Calculated properties

Compound & Space group & System & lab value & Method & Remark & Result \\
\hline
Al₅P₃As₂ & R3m & - & - & GFN1-xTB (tight binding) & - & elastic constant C44 29.67 GPa; Poisson's ratio (Hill average) 0.287; Vickers hardness (empirical estimate) 5.157 GPa; longitudinal speed of sound in a polycrystal 6.257 km/s; transverse speed of sound in a polycrystal 3.418 km/s; elastic Debye temperature 408.4 K \\
NaInTe2 & I4/mcm & - & - & PET-OMAD-S+D3(BJ) (machine-learned potential) & - & elastic constant C44 12.62 GPa; Poisson's ratio (Hill average) 0.322; longitudinal speed of sound in a polycrystal 2.810 km/s; transverse speed of sound in a polycrystal 1.441 km/s; elastic Debye temperature 158.9 K \\
Ba2TiTaO6 & P4/mmm & - & - & SevenNet-l3i5 (machine-learned potential) & - & elastic constant C44 85.71 GPa \\
PbSiGe₂ & R3m & - & - & SevenNet-0 (machine-learned potential) & doubtful: it relaxed to a cell whose proportions differ from the given one's by over 8% & elastic constant C44 8.27 GPa \\
V₂TaC₂Si & P3m1 & - & - & PET-OMat-S (machine-learned potential) & - & elastic constant C44 170.8 GPa; Poisson's ratio (Hill average) 0.245; longitudinal speed of sound in a polycrystal 7.014 km/s; transverse speed of sound in a polycrystal 4.074 km/s; elastic Debye temperature 597.5 K \\
face-centered cubic palladium & - & - & C44 71.37 GPa (single crystal, 293 K, ultrasonic), Poisson's ratio 0.393 (polycrystal, 291 K, cast), longitudinal speed of sound 4.57 km/s (ultrasonic), transverse speed of sound 1900 m/s, or 1.9 km/s (fcc), Debye temperature 275 K & vdW-DF-cx & - & elastic constant C44 76.66 GPa; Poisson's ratio (Hill average) 0.385; longitudinal speed of sound in a polycrystal 4.669 km/s; transverse speed of sound in a polycrystal 2.020 km/s; elastic Debye temperature 277.6 K \\
NbTaN₂ & P6̄m2 & - & - & PET-MAD-S 1.6 (machine-learned potential) & - & elastic constant C44 212.3 GPa \\
Hg2SeTe & P3m1 & on the lattice of Cd2SeTe & - & DFT (LDA) & doubtful & elastic constant C44 10.54 GPa; Poisson's ratio (Hill average) 0.408; longitudinal speed of sound in a polycrystal 2.964 km/s; transverse speed of sound in a polycrystal 1.170 km/s; elastic Debye temperature 127.4 K \\
Sc₂O₂Se & I4/mmm & - & - & MACE-MPA-0 (machine-learned potential) & - & elastic constant C44 4.15 GPa; Poisson's ratio (Hill average) 0.342 \\
BiLiBr₆ & R3̄ & - & - & PET-MAD-S 1.6 (machine-learned potential) & - & elastic constant C44 2.77 GPa; Poisson's ratio (Hill average) 0.386; longitudinal speed of sound in a polycrystal 2.000 km/s; transverse speed of sound in a polycrystal 0.861 km/s; elastic Debye temperature 93.19 K \\
CSi₂ & I4̄m2 & - & - & GFN1-xTB (tight binding) & - & elastic constant C44 111.0 GPa; Poisson's ratio (Hill average) 0.256; Vickers hardness (empirical estimate) 13.36 GPa; longitudinal speed of sound in a polycrystal 10.11 km/s; transverse speed of sound in a polycrystal 5.787 km/s; elastic Debye temperature 788.8 K \\
YGdTe₂ & P6̄m2 & - & - & SevenNet-l3i5 (machine-learned potential) & - & elastic constant C44 35.04 GPa; Poisson's ratio (Hill average) 0.316; longitudinal speed of sound in a polycrystal 3.647 km/s; transverse speed of sound in a polycrystal 1.891 km/s; elastic Debye temperature 202.3 K \\
V4InC3 & P63/mmc & - & - & PET-OMAD-S (machine-learned potential) & - & elastic constant C44 124.7 GPa; Poisson's ratio (Hill average) 0.247; longitudinal speed of sound in a polycrystal 7.297 km/s; transverse speed of sound in a polycrystal 4.231 km/s; elastic Debye temperature 632.5 K \\
Al2InGaSe6 & R3 & - & - & MACE-MPA-0 (machine-learned potential) & - & elastic constant C44 16.55 GPa; Poisson's ratio (Hill average) 0.346; longitudinal speed of sound in a polycrystal 4.184 km/s; transverse speed of sound in a polycrystal 2.030 km/s; elastic Debye temperature 240.7 K \\
LiPdCd2 & Fm-3m & at 5 GPa & - & rev-vdW-DF2 & - & elastic constant C44 60.38 GPa; Poisson's ratio (Hill average) 0.381 \\
Pd₉PtFeMn & P3m1 & - & - & PET-OMat-S (machine-learned potential) & - & elastic constant C44 45.62 GPa; Poisson's ratio (Hill average) 0.336; longitudinal speed of sound in a polycrystal 4.380 km/s; transverse speed of sound in a polycrystal 2.176 km/s; elastic Debye temperature 294.5 K \\
B2NP & P3m1 & - & - & DFT-PBEsol & - & elastic constant C44 167.4 GPa \\
Hg₃SeTe₂ & I4̄m2 & - & - & DFT-PBEsol & doubtful & elastic constant C44 19.51 GPa; Poisson's ratio (Hill average) 0.366; longitudinal speed of sound in a polycrystal 2.801 km/s; transverse speed of sound in a polycrystal 1.289 km/s; elastic Debye temperature 135.4 K \\
wurtzite indium nitride & P6₃mc & - & nanoindentation hardness 8.8 GPa (295 K, nanoindentation on the basal faces), Debye temperature 660 K (298 K); InN (P63mc): C44 55 GPa (film, grazing-incidence inelastic x-ray scattering) & AM05 & doubtful & elastic constant C44 40.88 GPa; Poisson's ratio (Hill average) 0.325; Vickers hardness (empirical estimate) 7.121 GPa; longitudinal speed of sound in a polycrystal 5.199 km/s; transverse speed of sound in a polycrystal 2.646 km/s; elastic Debye temperature 351.2 K \\
TiSiO4 & I-4 & - & - & rigid-ion Morse (force field) & - & elastic constant C44 52.82 GPa; Poisson's ratio (Hill average) 0.357; longitudinal speed of sound in a polycrystal 8.936 km/s; transverse speed of sound in a polycrystal 4.216 km/s; elastic Debye temperature 520.3 K \\
CuCoErB₂ & I4̄m2 & - & - & MACE-MPA-0 (machine-learned potential) & - & elastic constant C44 90.15 GPa; Poisson's ratio (Hill average) 0.261; longitudinal speed of sound in a polycrystal 5.444 km/s; transverse speed of sound in a polycrystal 3.095 km/s; elastic Debye temperature 457.4 K \\
AuScO2 & R-3m & - & - & PET-OMat-S (machine-learned potential) & - & elastic constant C44 12.83 GPa; Poisson's ratio (Hill average) 0.373 \\
Sc2GaN3 & P4/mmm & - & - & PET-MAD-S 1.6 (machine-learned potential) & - & elastic constant C44 163.7 GPa; Poisson's ratio (Hill average) 0.202; longitudinal speed of sound in a polycrystal 8.860 km/s; transverse speed of sound in a polycrystal 5.417 km/s; elastic Debye temperature 806.4 K \\
TaZr2C2Si & P3m1 & - & - & PET-OMat-S (machine-learned potential) & - & elastic constant C44 132.2 GPa; Poisson's ratio (Hill average) 0.247; longitudinal speed of sound in a polycrystal 6.476 km/s; transverse speed of sound in a polycrystal 3.752 km/s; elastic Debye temperature 509.6 K \\